DFT results

According to r²SCAN, As2Ga3N (Imm2, #44) has a volume per atom of 18 Å³/atom.
At the r²SCAN level, AsIn2P (Pm, #6) shows a volume per atom of 27 Å³/atom.
At the PET-OMat-S (machine-learned potential) level, Al5As2Bi2N (R3m, #160) shows a volume per atom of 24 Å³/atom.
At the PET-OMat-S (machine-learned potential) level, the hafnium osmium palladium phosphide Hf2OsPdP2 (P-4m2, #115) shows a volume per atom of 18 Å³/atom.
At the SevenNet-0 (machine-learned potential) level, intermetallic NbSn2 (Fddd, #70) (external pressure of 4 GPa) shows a volume per atom of 22 Å³/atom. In experiments on NbSn2 (Fddd) at ambient pressure, the volume is 22.19 Å³/atom (diffraction).
According to rev-vdW-DF2, Br4Cl2LaLu (C2, #5) has a volume per atom of 35 Å³/atom.
At the PET-OMAD-S (machine-learned potential) level, In5GaAs2Sb4 (Pm) shows a volume per atom of 25 Å³/atom.
At the r²SCAN level, Ba2WCuO6 (I4/mmm) shows a volume per atom of 14 Å³/atom. As measured, Ba2WCuO6 (I4/m) has a volume of 13.37 Å³/atom (diffraction).